## In5AlP4Sb2 (P3m1), -1.5% uniaxial strain along [1-100]
PBE0 results
remark: doubtful
calculated E_g: 0.3 eV

## rhombohedral Bi2ZnK2Cs2 (R-3m)
HSE06 hybrid DFT results
V/N: 51 Å^3/atom

## monoclinic ordered PbS0.5Se0.25Te0.25 (Cm)
r2SCAN meta-GGA results
remark: doubtful
effective mass of electrons: 0.16 m0

## Ta2VSi2Ge (Cmmm)
PET-MAD-S 1.6 (machine-learned potential) results
formation energy from the elements: -0.1 eV atom⁻¹

## tetragonal LiNaTeO4 (I-4)
r2SCAN meta-GGA results
remark: doubtful: two programs disagree under PBEsol
formation energy from the elements: -1.5 eV atom⁻¹

## CuAu-ordered copper aluminum diselenide, -1.6% uniaxial strain parallel to [110]
DFT-LDA results
V/N: 20 Å^3/atom
observed: unstrained CuAlSe2 (I-42d): volume 21.54 Å³/atom (diffraction)

## rhombohedral InY2S (R-3m), in the unit cell of Sc2InS
SOGGA results
electronic DOS in a window of about ±0.2 eV centered on the Fermi energy: 0.492 states/eV per atom

## orthorhombic TaGeSi (Fdd2), in the unit cell of MoGeSi
GAM results
electronic DOS in a window of about ±0.2 eV centered on the Fermi energy: 0.302 states/eV per atom

## double perovskite TaScBa2O6 (Fm-3m)
DFT (PBEsol) results
calculated smallest valence-to-conduction band gap at the same k-point: 3.077 eV
observed: band gap 4.66 eV (powder, diffuse reflectance)

## LiO (P-62m)
HSE12 results
calculated smallest valence-to-conduction band gap at the same k-point: 5.853 eV
observed: LiO (P63/mmc): optical gap 3.0 eV (powder, 295 K, UV/Vis diffuse reflectance)

## trigonal Mo2HfSi2C5 (P3m1)
r2SCAN meta-GGA results
calculated E_g: 0.0 eV

## monoclinic ordered Cs0.2K0.6Rb0.2F (Cm)
PET-MAD-S 1.6+D3(BJ) (machine-learned potential) results
V/N: 21 Å^3/atom

## trigonal ordered Ga0.5Al0.5P0.25Sb0.75 (P3m1)
TASK results
effective mass of electrons: 0.15 m0

## CaFe2O4-type strontium indate
DFT (PBEsol) results
ε(0): 15
observed: static permittivity 11.2 (polycrystal, infrared reflectivity)

## BaAuAl2Ge (I4mm)
DFT (PBEsol) results
product of resistivity and electron mean free path in the ab plane: 18.05 10⁻¹⁶ Ω m²
product of resistivity and electron mean free path along the c direction: 50.81 10⁻¹⁶ Ω m²
Poisson's ratio (Voigt–Reuss–Hill average): 0.261
polycrystalline longitudinal sound velocity: 4.219 km s⁻¹
aggregate shear-wave velocity V_S: 2.400 km s⁻¹
elastic Debye temperature θ_D: 284.3 K

## tetragonal ordered Hf0.5Zr0.5VGe (P4mm)
PET-OMat-S (machine-learned potential) results
largest normal-mode wavenumber at the simulation cell's Brillouin-zone center: 294.7 cm⁻¹
mixing energy relative to HfVGe and ZrVGe in the P4/nmm structure: 0.673 meV atom⁻¹

## trigonal SnRu3Ti2 (P-3m1)
HSE06 hybrid DFT results
calculated smallest valence-to-conduction band gap at the same k-point: 1.346 eV
directionally averaged hole effective mass (harmonic mean): 0.321 m0

## NaLiGa2S4 (I-4)
DFT (PBEsol) results
elastic Debye temperature θ_D: 274.7 K

## hexagonal WSi2 (P6222), +2% biaxial strain in the (10-10) plane
AM05 results
strain energy: 17.63 meV atom⁻¹
average in-plane stress (tensile positive): 10.39 GPa

## orthorhombic AlGaNiRu (Pmmm)
HSE06 hybrid DFT results
V/N: 13 Å^3/atom

## monoclinic CdZnHgSe3 (Cc), -1% uniaxial strain parallel to [010]
DFT (PBEsol) results
lowest zone-center optical phonon frequency (negative if imaginary): 26.77 cm⁻¹

## cubic Pt7Te (Fm-3m)
DFT (PBEsol) results
formation energy from the elements: 0.0 eV atom⁻¹

## cubic Pd2TiMg (Fm-3m)
BEEF-vdW results
remark: without LO-TO splitting
highest optical phonon frequency at Γ: 271 cm⁻¹

## monoclinic WP2 (tungsten diphosphide) (C2/m)
r2SCAN meta-GGA results
electron-phonon coupling constant λ: 0.370
electron mean free path (EMFP) at 300 K: 5.636 nm

## Nb5Sn (Cmmm)
r2SCAN+D3(BJ) results
formation energy from the elements: -0.1 eV atom⁻¹

## NbPdAl (I4mm)
HSE06 hybrid DFT results
electronic DOS in a window of about ±0.2 eV centered on the Fermi energy: 0.289 states/eV per atom
⟨v_F⟩: 5.698 10⁵ m/s

## tetragonal ScLuAs2O8 (I-4m2)
DFT (PBEsol) results
lowest zone-center optical phonon frequency (negative if imaginary): 84.15 cm⁻¹
average high-frequency dielectric constant: 3.972
mean long-wavelength refractive index: 1.993
Δn (n_e − n_o): 0.159

## tetragonal Cu3NiSc4 (P4/mmm)
DFT-LDA results
electronic DOS in a window of about ±0.2 eV centered on the Fermi energy: 0.727 states/eV per atom

## tetragonal AuLaN (P4/nmm)
HSE06 hybrid DFT results
electronic DOS in a window of about ±0.2 eV centered on the Fermi energy: 0.204 states/eV per atom
modulus of rigidity (Hill average): 58.14 GPa
aggregate Young's modulus Y (VRH): 149.2 GPa
second-order elastic constant C11: 193.7 GPa
second-order elastic constant C12: 88.06 GPa
second-order elastic constant C13: 68.22 GPa

## orthorhombic MoBiN3 (Pmc2_1)
r2SCAN+SOC results
calculated E_g: 1.0 eV

## monoclinic ordered Ta0.5Nb1.5CSe2 (Cm)
r2SCAN+D3(BJ)+SOC results
remark: doubtful: it includes the strain energy of another functional's geometry
mixing energy relative to Nb2CSe2 and Ta2CSe2 in the R-3m structure: -2.356 meV atom⁻¹

## rock-salt SrSe (Fm-3m), -3.6% biaxial strain in the (001) plane
DSH results
calculated E_g: 3.5 eV
observed: unstrained SrSe (NaCl type, Fm-3m): band gap 3.81 eV (single crystal, 2 K, indirect, X conduction band to Γ valence band)